rVV10 gives triclinic C9H5N in P-1 (at p = 1 GPa) a cell volume per atom of 10 Å3/atom. Experimentally, C9H5N (P-1) at ambient pressure has a volume of 11.57 Å³/atom (173 K, diffraction).